formula	symmetry	system	experiment	method	remark	result
NbMn6Al6Si8	I4mm, #107	-	-	r2SCAN meta-GGA	the magnetic order is undecided	magnetic moment 0.05 μ_B/atom
YMnScGaO6	P31m, #157	transition: either	-	HSE06 fit to orders	-	HSE06 Weiss constant from a fit to ordered spin states -430 K
YNb3C3	C2/m, #12	-	-	r2SCAN meta-GGA	-	atomic volume 13.9 Å^3/atom
Ir2OsO6	Pnnm, #58	-	-	r2SCAN meta-GGA	-	rigidity modulus 111 GPa; modulus of elasticity 295 GPa
LiZr2Co4Pd2In3	Immm	-	-	r2SCAN meta-GGA	-	theoretical density 8.58 g/cm3; energy above the convex hull of competing phases 84 meV atom⁻¹; atomization energy per atom 4.28 eV per atom; total density of states (TDOS) at EF 0.29 per eV per atom
bismuth uranate	Pca21, #29	-	-	r2SCAN meta-GGA	-	atomic volume 15.3 Å^3/atom
Al2Hf3N5	P3m1, #156	-	-	r2SCAN meta-GGA	-	atomic volume 13.1 Å^3/atom
Cs4MnFe3O8	P21212, #18	transition: Néel	-	HSE06 fit to orders, Monte Carlo	-	Néel temperature from HSE06 energy mapping 566 K
tantalum disilicide	Fddd, #70	spin polarization neglected	TaSi2 (P6422): volume = 14.47 Å³/atom (diffraction)	r2SCAN meta-GGA	-	atomic volume 14.6 Å^3/atom
NaFeGa4O8	Pm, #6	-	-	r2SCAN+U	-	atomic volume 10.7 Å^3/atom
MgInMoO4	Imma, #74	start: HSE06	-	spin-polarised G₀W₀@HSE06 (with r2SCAN+U's spin-orbit coupling added)	-	HSE06+G0W0 band gap with spin-orbit coupling 2.19 eV; conduction-band-edge exchange splitting ΔEex (G₀W₀/HSE06 + SOC) 0.00 eV; E(lowest empty d) − E_CBM (G₀W₀/HSE06 + SOC) 1.92 eV
YCrSbO6	P-31c, #163	-	-	r2SCAN+U	not an altermagnet	current spin polarization along the optimal direction 0.00 %; maximum altermagnetic splitting ΔE_max 0.00 eV; average AM spin splitting 0.000 eV
Ba2MoN2	P-1, #2	-	-	r2SCAN+rVV10	-	atomic volume 23.6 Å^3/atom
ScMn2GaGe	I4mm	-	-	r2SCAN meta-GGA	-	formation energy per atom -0.42 eV per atom
HgSnS	P21/m	-	-	HSE06 with spin-orbit coupling	-	HSE06 band gap reduction due to spin-orbit coupling 0.00 eV
YMnInO5	Pnma, #62	-	-	r2SCAN+U	-	theoretical density 5.86 g/cm3; energy above the convex hull of competing phases 27 meV atom⁻¹